DFT results

trigonal Bi2Te3 [P-3m1], (0001) biaxial strain, ε = +1% by r²SCAN+D3(BJ) -> volume 36.1 Å³ per atom [lab value: unstrained Bi2Te3 (R-3m): volume 33.95 Å³/atom (diffraction)]
trigonal Nb4IrRhAl6 [P-3m1] by PBEsol -> volume 15.3 Å³ per atom